Simulation summary

## trigonal LiMnOS (space group P3m1)
PBEsol results
density: 4.139 g/cm³
mean distance to the nearest neighbour: 2.116 Å
lattice constant a: 2.982 Å
lattice constant c: 5.729 Å
mean distance from the Mn site to its 7 nearest neighbours: 2.174 Å

## AuTl3 (space group Pm-3n)
PBE results
remark: doubtful
density of states within about 0.2 eV of the Fermi level: 0.394 states/eV per atom

## trigonal AlGaP2 (space group P3m1), -1.2% biaxial strain in the (11-20) plane
LDA results
remark: doubtful
mean electron mass: 0.28 electron masses

## perovskite-type RbNbO3 (space group Amm2), +1% biaxial strain in the (001) plane
PBEsol results
lattice constant a: 4.024 Å
lattice constant b: 5.852 Å
lattice constant c: 5.790 Å
density: 5.514 g/cm³
mean distance to the nearest neighbour: 2.083 Å
shortest distance from Nb to its first shell of neighbours: 1.867 Å
observed: RbNbO3 (Amm2): a = 3.991, b = 5.822, c = 5.864 Å (300 K, diffraction, on the paper's own axes)

## monoclinic Al3CuGa2O8 (space group Cm)
PBE+U results
calculated band gap: 0.41 eV

## In4As3Sb (space group Cm), +2% biaxial strain in the (001) plane
LDA results
energy relative to the unstrained cell: 6.212 meV/atom
mean in-plane stress, positive in tension: 1.673 GPa

## orthorhombic ClFeSb (space group Pmn21), on the lattice of FeBiCl
LDA results
density of states within about 0.2 eV of the Fermi level: 1.011 states/eV per atom
spin polarisation near the Fermi level: -55.64 %
largest spin moment on one atom: 2.408 μB

## paraelectric antimony sulfide iodide, +1.2% uniaxial strain along [010]
SevenNet-l3i5+D3(BJ) (machine-learned potential) results
energy relative to the unstrained cell: 0.556 meV/atom
uniaxial stress, positive in tension: 0.512 GPa

## monoclinic C5Ge2Si5 (space group Cm)
revPBE+D3(BJ) results
remark: doubtful: it includes the strain energy of another functional's geometry
energy of formation: 0.48 eV per atom

## GaBi (space group R-3m)
PBEsol results
energy of formation: 0.15 eV per atom

## Hf2TaS5Se (space group P3m1), +3% uniaxial strain along [1-100], other dimensions held
PBE+D3(BJ) results
mean distance to the nearest neighbour: 2.531 Å
shortest distance from Ta to its first shell of neighbours: 2.498 Å
longest distance from Ta to its first shell of neighbours: 2.643 Å

## monoclinic Cu4Ni (space group C2/m)
MEAM (force field) results
volume: 11.6 Å³ per atom